Calculated properties

## monoclinic SnCdCu2Se3S (No. 8)
DFT-HSE06 results
net magnetic moment μ: 0.0 μB per atom

## calcite-type GaBO3 (R-3c)
DFT-HSE06 results
theoretical direct gap Eg^dir: 6.36 eV

## keutschite (Cu2AgAsS4)
DFT-HSE06 results
theoretical direct gap Eg^dir: 1.46 eV
theoretical electronic band gap Eg with SOC included: 1.45 eV
mass density: 4.60 g/cm^3
decomposition energy (negative if stable): 2 meV/atom

## monoclinic PdGdKO3 (No. 12)
DFT-r2SCAN results
net magnetic moment μ: 0.0 μB per atom

## monoclinic TaScCa2O6 (No. 14)
r2SCAN+U, scaled to measurement results
Mn²⁺ emission energy (r2SCAN+U): 2.02 eV

## FeB-type PtY, (210) surface plane
DFT-r2SCAN results
workfunction: 3.4 eV

## BiAl(BO3)2 (R-3)
DFT-r2SCAN results
mass density: 5.77 g/cm^3
decomposition energy (negative if stable): 1 meV/atom
atomization energy per atom: 5.99 eV/atom

## cubic Zn3MgTe4 (No. 215), (100) surface plane
the study of adsorption in HSE06 (starting from r2SCAN+rVV10's structures) results
remark: at this coverage
HSE06 ΔE_ads(H): 1.72 eV

## orthorhombic CNSOF5 (No. 62)
r2SCAN+rVV10 results
shear elastic modulus: 5 GPa
modulus of elasticity: 13 GPa

## cubic SnCa3Se4 (No. 221)
r2SCAN+rVV10 results
mass density: 4.42 g/cm^3
decomposition energy (negative if stable): 14 meV/atom
atomization energy per atom: 4.47 eV/atom

## trigonal TiPrSbO6 (No. 149), (2-1-12) surface plane
DFT-r2SCAN results
surface formation energy: 1.1 J/m²

## tetragonal molybdenum disilicide, (110) surface plane
DFT-r2SCAN results
workfunction: 4.1 eV
lab value: MoSi2 (I4/mmm): work function 4.5 eV

## cubic Co4ZrHo (No. 216)
DFT-r2SCAN results
remark: 4f moments left out
net magnetic moment μ: 0.6 μB per atom

## monoclinic NiTaK2Se4 (No. 15)
DFT-HSE06 results
theoretical band gap: 2.4 eV

## orthorhombic Ni4CoLa (No. 65)
DFT-r2SCAN results
ΔE for the lowest-energy site swap of two unlike atoms: 0.12 eV

## monoclinic ZnSr15Ge16O48 (No. 8)
r2SCANh results
theoretical band gap: 2.2 eV

## stannite Cu2CdGeSe4 (I-42m)
r2SCAN+rVV10 results
formation energy: -0.4 eV/atom

## monoclinic strontium aluminate (No. 5)
DFT-HSE06 results
theoretical band gap: 5.9 eV
lab value: SrAl2O4 (P21): optical gap 6.5 eV (onset of fundamental absorption in VUV spectra)

## trigonal Al4Ga2O9 (No. 165)
DFT-HSE06 results
theoretical direct gap Eg^dir: 6.72 eV
mass density: 4.90 g/cm^3
decomposition energy (negative if stable): 18 meV/atom

## hexagonal Ni6UGe4 (No. 187), (0001) surface plane, slab: large
DFT-r2SCAN results
energy of fluorine adsorption with the regularized-restored SCAN (r²SCAN) functional: -2.06 eV

## orthorhombic Pd3Te2 (No. 63)
DFT-PBEsol results
shear elastic modulus: 29 GPa
modulus of elasticity: 82 GPa

## monoclinic HfGa24Si5O48 (No. 10), (101) surface plane
DFT-r2SCAN results
ionization energy: 7.7 eV

## yavapaiite-type BaMoP2O8
DFT-HSE06 results
cell volume per atom: 14 Å^3/atom
lab value: volume 14.06 Å³/atom (diffraction)

## rhombohedral Tl2Li5 (No. 166)
DFT-r2SCAN results
mass density: 5.68 g/cm^3
decomposition energy (negative if stable): -2 meV/atom
atomization energy per atom: 1.99 eV/atom
electronic density of states at the Fermi level N(EF): 0.33 per eV per atom

## hexagonal CoSc6Sb2 (No. 189)
r2SCAN+rVV10 results
mass density: 4.87 g/cm^3
decomposition energy (negative if stable): 12 meV/atom
atomization energy per atom: 4.65 eV/atom
electronic density of states at the Fermi level N(EF): 0.59 per eV per atom

## EuInN (P4/nmm)
DFT-r2SCAN results
largest local moment: 6.45 μ_B
magnetization: 1.35 T
spin polarization ratio at the Fermi energy (absolute value): 84 %
energetic preference for ferromagnetism over the lowest-lying alternative ordering: 5 meV per magnetic atom

## černýite (copper cadmium tin sulfide)
DFT-HSE06 results
theoretical band gap: 1.1 eV
lab value: band gap 1.4 eV (tetragonal)

## rhombohedral magnesium cyanamide (No. 166)
r2SCAN+rVV10, without spin-orbit coupling, at 300 K results
m*_DOS,e: 2.25 mₑ
valence-band DOS effective mass: 3.16 mₑ

## delafossite AgScO2 (R-3m)
HSE06 with spin-orbit coupling where it matters, at 300 K results
conduction-band DOS effective mass from HSE06: 0.77 mₑ

## rhombohedral InTm2Te (No. 166)
DFT-r2SCAN results
remark: 4f moments left out
net magnetic moment μ: 0.0 μB per atom

## hexagonal ReTi35 (No. 187)
DFT-r2SCAN results
formation energy: 0.0 eV/atom

## orthorhombic Mn2TiB4 (No. 71)
DFT-r2SCAN results
formation energy: -0.7 eV/atom